DFT results

Crystal & Space group & Case & Functional & Remark & Result & experiment \\
\hline
D022 Al3Nb & I4/mmm, no. 139 & - & DFT-PBE & - & cell volume per atom 16.0 Å³/atom & - \\
NaNCO & R3m & +1% biaxial strain in the (11-20) plane & DFT (r2SCAN) & - & theoretical band gap 4.96 eV & - \\
zinc-blende CdTe & F-43m & +1.6% uniaxial strain along [110] & PBEsol+D3 & - & theoretical band gap 0.80 eV & unstrained CdTe (F-43m): band gap = 1.47 eV (direct) \\
magnesium oxide (MgO) & - & - & B3LYP & - & theoretical band gap 6.92 eV & band gap = 8.0 eV (rock-salt, approximate value) \\
B2 ZnAu & - & - & DFT-PBEsol & - & mean density of states in a window of roughly ±0.2 eV centred on EF 0.237 states/eV per atom; average vF 14.52 10⁵ m/s; modulus of rigidity (Hill average) 22.54 GPa; E_VRH 64.23 GPa; elastic tensor component C11 148.0 GPa; elastic tensor component C12 140.3 GPa & C11 = 147.4 GPa (single crystal, experiment), C12 = 133.9 GPa (single crystal, experiment) \\
trigonal GaBP2 & P3m1, no. 156 & biaxial ε∥ = +3%, (0001) plane & GW (G0W0@PBE) & - & theoretical direct gap Eg,dir 1.464 eV & - \\
wurtzite ZnO & P63mc & - & PBE0@PBE & - & theoretical direct gap Eg,dir 3.312 eV & band gap = 3.44 eV \\
BaSn2Sb2 & P-3m1 & - & DFT-PBEsol & without LO-TO splitting & highest phonon wavenumber at q = 0 (without LO–TO splitting) 134 cm⁻¹ & - \\
tetragonal Na-Al-Ga compound NaAlGa & P4/nmm, no. 129 & - & DFT-PBEsol & - & D_calc 3.117 g/cm3; average nearest-neighbour interatomic distance 2.803 Å; a 4.063 Å; c lattice constant 7.724 Å; average Ga-site bond length (4 nearest neighbors) 2.674 Å & - \\
rock-salt YAs & Fm-3m & - & DFT-PBEsol & without LO-TO splitting & highest phonon wavenumber at q = 0 (without LO–TO splitting) 190 cm⁻¹ & - \\
KTaO3 & Pm-3m & - & DFT-PBEsol & - & effective mass of electrons 0.38 m0 & electron mass = 0.69 m_e (perovskite) \\
Zr4C3N & Pm-3m & - & PET-OMAD-S (machine-learned potential) & - & bulk elastic modulus 221 GPa & - \\
Pt & Fm-3m & - & DFT-PBE & - & mean density of states in a window of roughly ±0.2 eV centred on EF 1.778 states/eV per atom; average vF 4.301 10⁵ m/s & - \\
trigonal MoNbCN & P3m1, no. 156 & - & DFT-PBEsol & - & formation energy from the elements -0.54 eV per atom & - \\
TiNb2Ru3 & P4/mmm & - & DFT-PBEsol & - & formation energy from the elements -0.37 eV per atom & - \\
aluminum nitride (AlN) & - & 20 GPa & GW (G0W0@PBE) & - & theoretical direct gap Eg,dir 6.459 eV & AlN (wurtzite, P63mc) at ambient pressure: band gap = 6.23 eV \\